DFT results

Within r2SCAN+rVV10, Ta32Se5S8 in Imm2 is found to have a modulus of rigidity (G) of 59 GPa and a tensile modulus of 150 GPa.
Rb4AsCl3 in P21 was studied in r2SCAN+rVV10, where its modulus of rigidity (G) equals 8 GPa and its tensile modulus equals 21 GPa.
WPt7 intermetallic in Fm-3m was studied in r²SCAN, where its modulus of rigidity (G) equals 77 GPa and its tensile modulus equals 212 GPa.
Within r2SCAN+rVV10, arsenious sulfide in Pmn21 is found to have a modulus of rigidity (G) of 8 GPa and a tensile modulus of 20 GPa. In experiments on As2S3 (amorphous), the shear modulus is 6 GPa and the Young's modulus is 15.85 GPa (298 K).
Within r²SCAN, cuprite (red copper oxide) is found to have a modulus of rigidity (G) of 8 GPa and a tensile modulus of 22 GPa. In the lab, it shows a shear modulus of 10.3 GPa (Cu2O type, 293 K, Hill average from single-crystal elastic constants, ultrasonic pulse) and a Young's modulus of 30.12 GPa.
manganese cobalt nickel germanide (Mn2CoNiGe2) in P21/m was studied in r²SCAN, where its modulus of rigidity (G) equals 43 GPa and its tensile modulus equals 116 GPa.
ordered InAs0.25P0.75 in Amm2 was studied in r2SCAN+rVV10, where its modulus of rigidity (G) equals 32 GPa and its tensile modulus equals 84 GPa.
Within r²SCAN, CaCo2Si2 in I4/mmm is found to have a modulus of rigidity (G) of 90 GPa and a tensile modulus of 217 GPa.
CaTiTeO6 in P21 was studied in r²SCAN, where its modulus of rigidity (G) equals 72.6 GPa and its tensile modulus equals 184 GPa.
Within r²SCAN, NiPt2Be3 intermetallic in P-3m1 is found to have a modulus of rigidity (G) of 39 GPa and a tensile modulus of 111 GPa.
Ni6RuZn in Fm-3m was studied in r²SCAN, where its modulus of rigidity (G) equals 93 GPa and its tensile modulus equals 243 GPa.
Within r²SCAN, CdB6O10 in P213 is found to have a modulus of rigidity (G) of 36 GPa and a tensile modulus of 95 GPa.
tantalum gallium arsenide (Ta2Ga3As) in Amm2 was studied in r²SCAN, where its modulus of rigidity (G) equals 98 GPa and its tensile modulus equals 242 GPa.
nickel zinc aluminum germanide (Ni4Zn2AlGe) in R-3m was studied in r²SCAN, where its modulus of rigidity (G) equals 56 GPa and its tensile modulus equals 151 GPa.
Nb2Ni5Pd intermetallic in P21/m was studied in r²SCAN, where its modulus of rigidity (G) equals 78 GPa and its tensile modulus equals 211 GPa.
Within r2SCAN+rVV10, CsCu2VS4 in P2221 is found to have a modulus of rigidity (G) of 17 GPa and a tensile modulus of 42 GPa.